Computed values

With HSE, we obtain for diindium pentatelluride (In2Te5) (I4/m) a V/N of 36.0 Å3/atom. When In2Te5 (C2/c) is measured, the volume is 35.19 Å³/atom (diffraction). With GGA-PBEsol, we obtain for NiAs-type BiRh a V/N of 20.6 Å3/atom. In experiments on it, the volume is 20.55 Å³/atom (diffraction). Calculations on BiGaSe (P2_1/m) with HSE06+D3(BJ) yield a V/N of 27.5 Å3/atom. With HSE, we obtain for InLaGe2 (P-3m1) a V/N of 25.1 Å3/atom. Calculations on Ba4N2BrI (R-3m) with GGA-PBEsol yield a V/N of 29.3 Å3/atom. Calculations on ZnCs2Cl2F3 (Cmmm) with HSE03 yield a V/N of 23.8 Å3/atom. With r2SCAN+rVV10, we obtain for YHSe2 (Pmn21) a V/N of 24.2 Å3/atom. Calculations on Ca4N2ClI (P-6m2) with r²SCAN yield a V/N of 20.9 Å3/atom. With r²SCAN, we obtain for IrGeTe4 (P-1) a V/N of 26.6 Å3/atom. With HISS, we obtain for V3HfP2 (I4mm) a V/N of 13.7 Å3/atom. Calculations on Cd3Zn2Se3STe (Cm) with SevenNet-l3i5 (machine-learned potential) yield a V/N of 27.5 Å3/atom. Calculations on InNi2Nb (P4/mmm) with GGA-PBEsol yield a V/N of 14.8 Å3/atom.